Within DFT-PBEsol, CsBi2 in No. 227 is found to have a formation energy per atom of -0.33 eV atom⁻¹.
HgAgBrI in No. 156 was studied in PBE+D3(BJ), where its density ρ equals 7.248 g/cc, its ⟨dNN⟩ equals 2.896 Å, its lattice parameter a equals 4.178 Å, its lattice parameter c equals 23.42 Å and its Hg-site bond length averaged over the 7 nearest neighbours equals 3.013 Å.
LiPdCu in No. 74 (lattice fixed to that of LiAuCu) was studied in DFT-PBE, where its ⟨dNN⟩ equals 2.672 Å and its Pd-site bond length averaged over the 12 nearest neighbours equals 2.817 Å.
Within RPBE, Mg2TiSiO6 in No. 146 is found to have an electron band mass of 2.24 mₑ.
Within WC, LiNiAl2 in No. 225 (under 8 GPa) (remark: without LO-TO splitting) is found to have a highest Γ-point phonon frequency of 522 cm-1.
Li in Im-3m (started as bcc) was studied in PBE+D3(BJ), where its density of states within about 0.4 eV of the Fermi energy equals 0.456 states/eV per atom, its shear modulus (VRH average) equals 5.46 GPa, its Young's modulus (Voigt–Reuss–Hill average) equals 14.66 GPa, its C11 equals 17.31 GPa, its C12 equals 14.73 GPa and its C44 equals 12.66 GPa. As measured, it has a shear modulus of 4.24 GPa, a Young's modulus of 11.7 GPa (bcc), a C11 of 13.5 GPa (bcc, 298 K), a C12 of 11.44 GPa (bcc, single crystal, 298 K) and a C44 of 9.6 GPa (single crystal).
InGaSe2Te in No. 160 was studied in optB88-vdW, where its calculated band gap Eg equals 0.00 eV.
ordered Sc0.75Ga0.25N in No. 166 was studied in DFT-PBE, where its C13 equals 88.78 GPa, its C33 equals 411.9 GPa, its C44 equals 95.52 GPa, its VRH Poisson's ratio equals 0.261, its polycrystalline longitudinal sound velocity equals 8.462 km s⁻¹ and its aggregate shear-wave velocity VS equals 4.812 km s⁻¹.
Au2AgBi in No. 187 was studied in PBE+D3(BJ), where its density of states within about 0.2 eV of the Fermi energy equals 0.421 states/eV per atom and its average vF equals 8.521 10⁵ m/s.
Within DFT-PBE, ordered Sn0.5Ge2.5N4 in No. 82 is found to have a calculated smallest direct gap of 1.127 eV.
Within r2SCAN+rVV10, AlBNAs in No. 156 (lattice fixed to that of AlBNP) (remark: doubtful) is found to have a density of states within about 0.2 eV of the Fermi energy of 0.216 states/eV per atom.
ZnPbSSe in R3m was studied in AM05, where its formation energy per atom equals -0.48 eV atom⁻¹.
Within DFT-PBE, LaZn2B in No. 180 is found to have a formation energy per atom of 0.00 eV atom⁻¹.
Within GFN1-xTB (tight binding), Nb in Im-3m (at 8 GPa) is found to have a V/N of 17.9 Å³/atom. As measured, Nb (Im-3m) at ambient pressure has a volume of 18.56 Å³/atom (diffraction).
Within DFT-PBEsol, LuCuNCl in No. 156 is found to have a directionally averaged hole effective mass (harmonic mean) of 1.993 mₑ.
ScAuGe in No. 186 was studied in DFT (r2SCAN), where its calculated band gap Eg equals 0.00 eV.